SevenNet-0 (machine-learned potential) run on intermetallic Mn15Co [Cmmm] (remark: doubtful) finished: cell volume per atom = 11 Å³/atom
r2SCAN run on sodium barium cadmium arsenide (NaBaCdAs) [P4/nmm] finished: cell volume per atom = 30 Å³/atom
r2SCAN run on Mg6Rh2Pt [P-3m1] finished: cell volume per atom = 17 Å³/atom
EAM (force field) run on intermetallic Mo3Co3Al2 [R32] finished: cell volume per atom = 15 Å³/atom
LDA run on C12H12O4 [C2/m], under an applied pressure of 3 GPa finished: cell volume per atom = 7 Å³/atom; vs expt.: C12H12O4 (C2/m) at ambient pressure: volume 9.20 Å³/atom (293 K, diffraction)
r2SCAN run on ordered Mg0.25Cd0.5Hg0.25Te [P3m1], ordered P3m1 structure with 40% unlike-atom pairs finished: cell volume per atom = 35 Å³/atom
PET-MAD-S 1.6 (machine-learned potential) run on sodium titanium selenide (NaTiSe4) [P21/c], (010) plane strained biaxially by +1% finished: cell volume per atom = 25 Å³/atom; vs expt.: unstrained NaTiSe4 (P21/c): volume 23.86 Å³/atom (diffraction)
r2SCAN run on In5AlAs6 [Pm] finished: cell volume per atom = 27 Å³/atom
BEEF-vdW run on BiVCl6 [R-3], -1% uniaxial strain along [0001] finished: cell volume per atom = 26 Å³/atom
EAM (force field) run on Pd6NiAg [P4/mmm], -0.5% uniaxial strain along [001] finished: cell volume per atom = 15 Å³/atom
PET-OMAD-S+D3(BJ) (machine-learned potential) run on WSeTe [P-3m1], ordered C2/m structure with 10% unlike-atom pairs finished: cell volume per atom = 21 Å³/atom
r2SCAN run on In3As2Sb [Immm] finished: cell volume per atom = 25 Å³/atom
r2SCAN run on intermetallic Co4Pd5In [P4/mmm] finished: cell volume per atom = 14 Å³/atom
PBEsol run on lanthanum fluoride [P63/mmc], +1% [0001] uniaxial strain finished: cell volume per atom = 13 Å³/atom; vs expt.: unstrained LaF3 (P63/mmc): volume 13.70 Å³/atom (diffraction)
SG4 run on Li2CdSiS2Te2 [C2] finished: cell volume per atom = 24 Å³/atom
HSE06 run on cesium sodium arsenide (CsNa2As) [Pmmn] finished: cell volume per atom = 34 Å³/atom